Computed values

With HSE06, we obtain for the (11-20) face of Ag2CuAl2 (R3m) (7.1 Å thick film) a calculated band gap of 0.0 eV.
With HISS, we obtain for the (11-20) face of YbZn2As2 (P-3m1) (4.1 Å thick film) a calculated band gap of 2.2 eV.
With HSE06, we obtain for the (101) face of SrSc2In3 (P4/mmm) (6.9 Å thick film) a calculated band gap of 0.0 eV.
Calculations on ZrIr2 (Fd-3m) with LDA yield a calculated band gap of 0.0 eV. As measured, it has a band gap of 0 eV (Laves, a metal, no gap).
Calculations on the (001) face of AuCu2 (I41/amd) (23.0 Å thick film) with GGA-PBEsol yield a calculated band gap of 0.0 eV.
With GGA-PBEsol, we obtain for BaSbP2 (C2/m) a calculated band gap of 0.0 eV.
Calculations on a (110) film of B4CO4 (about 12 Å thick (on the ordered crystal's own axes), with S for the outermost O) with BLYP yield a calculated band gap of 2.1 eV.
Calculations on Y2InP (R-3m) with HSE06 yield a calculated band gap of 0.0 eV.
With r²SCAN, we obtain for Pb4SnS5 (I4/m) a calculated band gap of 0.4 eV. Experiment gives Pb0.8Sn0.2S (alloy, Pnma) a band gap of 1.22 eV (295 K, diffuse reflectance).
With SCAN+rVV10, we obtain for Zr2SiGeO8 (I-4m2) a calculated band gap of 5.2 eV.
Calculations on TiCu2 (P6/mmm) with HSE06 yield a calculated band gap of 0.0 eV.
With HSE06, we obtain for Dy3PdIn5 (P-62m) a calculated band gap of 0.0 eV.
Calculations on the (010) surface of CoGa2 (Cmcm) (12.6 Å film) with GGA-PBEsol yield a calculated band gap of 0.0 eV.
With HSE06, we obtain for Bi2AsS (R-3m) a calculated band gap of 0.0 eV.
Calculations on the (100) face of MgGa2Al2 (I4/mmm) (6.2 Å thick film) with HISS yield a calculated band gap of 0.0 eV.
With r²SCAN, we obtain for the (10-10) face of MgPb3S2Se2 (R-3m) (3.6 Å thick film) a calculated band gap of 0.5 eV.